rhombohedral LN (R-3c), on the lattice of LiUO3
functional: r2SCAN meta-GGA
computed smallest direct gap: 2.178 eV
experimental value: unstrained LiNbO3 (R3c): smallest direct gap 3.8 eV (single crystal, optical absorption)

trigonal Pb₅ZnSTe₅ (P3m1), on the lattice of Hg5ZnSTe5
functional: HSE06 hybrid DFT
computed smallest direct gap: 0.632 eV

tetragonal ordered Hf₀.₅Zr₀.₅O₂ (I4₁/a), -0.5% biaxial strain in the (001) plane
functional: DFT-LDA
computed smallest direct gap: 4.240 eV

Cu2InAlO4 (P2/m)
functional: BLYP
computed smallest direct gap: 1.293 eV

trigonal Mg₃Zn₃S₄Se₂ (P3m1), +1% uniaxial strain along [1-100]
functional: r2SCAN50
computed smallest direct gap: 5.672 eV

rhombohedral ordered GeS₀.₂₅Te₀.₇₅ (R3m), +1% biaxial strain in the (0001) plane
functional: WC
computed smallest direct gap: 0.190 eV

SrCa2MoN4 (Pmn21), at 2 GPa
functional: HSE06 hybrid DFT
computed smallest direct gap: 3.776 eV

tetragonal K₂CdSiSe₄ (I-42m)
functional: PBE0
computed smallest direct gap: 3.079 eV

tetragonal LaGeTaO₆ (P4₂nm)
functional: revPBE0
computed smallest direct gap: 5.162 eV

monoclinic ordered SnSe₁.₂₅S₀.₇₅ (Pm)
functional: HSE06+D3(BJ)
computed smallest direct gap: 1.405 eV

ramsdellite titania, +2% biaxial strain in the (100) plane
functional: HSE12
computed smallest direct gap: 4.670 eV
experimental value: unstrained TiO2 (anatase, I41/amd): smallest direct gap 3.5 eV

Ti2FePdSb2 (I-42d), at 2.5 GPa
functional: SCAN
computed smallest direct gap: 1.074 eV

orthorhombic Cs₄Sr₂Cl₄IBr₃ (Amm2)
functional: DD-RSH-CAM
computed smallest direct gap: 7.007 eV
median of the energy distribution of optical transitions: 12.19 eV

tetragonal RbKTiCl₆ (I-4)
functional: HSE06 hybrid DFT
computed smallest direct gap: 3.583 eV

hexagonal YAlCO (P6₃mc)
functional: ωB97X
computed smallest direct gap: 7.957 eV
median of the energy distribution of optical transitions: 12.53 eV

tetragonal magnesium germanium arsenide (I-42d), +1.2% biaxial strain in the (100) plane
functional: HSE06 hybrid DFT
computed smallest direct gap: 1.477 eV
directionally averaged hole effective mass (harmonic mean): 0.205 m_0
strain energy per atom: 1.821 meV atom⁻¹
average in-plane normal stress (+ tensile, − compressive): 1.012 GPa

cubic neon (Fm-3m)
functional: optB86b-vdW
computed smallest direct gap: 12.08 eV
experimental value: Ne (Fm-3m): band gap 21.58 eV (at an unstated temperature, by optical transmission, on a film)

orthorhombic PbGe₂Si₅ (Pmm2), +2.4% uniaxial strain along [001]
functional: Hartree-Fock
computed smallest direct gap: 5.755 eV

monoclinic Ag₄TiGeSe₂Te₄ (Cm), on the lattice of Ag4SiGeSe2Te4
functional: HSE06 hybrid DFT
computed smallest direct gap: 1.026 eV

orthorhombic AuS₂Br (C222₁)
functional: rev-vdW-DF2
computed smallest direct gap: 0.926 eV

alpha-gallia (R-3c), +2.4% biaxial strain in the (10-10) plane
functional: B3PW91
computed smallest direct gap: 4.620 eV
experimental value: unstrained Ga2O3 (α (corundum), R-3c): smallest direct gap 5.3 eV

tetragonal SnHg₃Se₄ (I-42m), +2% uniaxial strain along [100]
functional: r2SCAN+rVV10
computed smallest direct gap: 1.181 eV

anti-K2NiF4-type Sr₄Sb₂O
functional: TASK
computed smallest direct gap: 2.147 eV

trigonal Bi₂CN₂O₂ (P-3m1), +2.4% biaxial strain in the (10-10) plane
functional: DFT (PBEsol)
computed smallest direct gap: 2.230 eV

monoclinic bromine (C2/m)
functional: HISS
computed smallest direct gap: 2.003 eV

monoclinic YAlN₂ (C2/m)
functional: TASK
computed smallest direct gap: 2.678 eV

monoclinic C₆H₅NS₃ (P2₁/m), at 1 GPa
functional: r2SCAN+D3(BJ)
computed smallest direct gap: 1.310 eV

trigonal PbHg₃SSe₃ (P3m1), -1.5% biaxial strain in the (0001) plane
functional: HSE06 hybrid DFT
computed smallest direct gap: 0.720 eV
strain energy per atom: 3.095 meV atom⁻¹
average in-plane normal stress (+ tensile, − compressive): -1.218 GPa

rhombohedral Li₃TaSSe₃ (R3m)
functional: r2SCAN0
computed smallest direct gap: 4.926 eV

rhombohedral BaBi₂HfO₆ (R3)
functional: HSE06 hybrid DFT
computed smallest direct gap: 4.191 eV

MgZnCo4S8 (F-43m)
functional: WC
computed smallest direct gap: 0.694 eV

orthorhombic MgCdZn₂O₄ (Cmmm)
functional: r2SCAN meta-GGA
computed smallest direct gap: 1.485 eV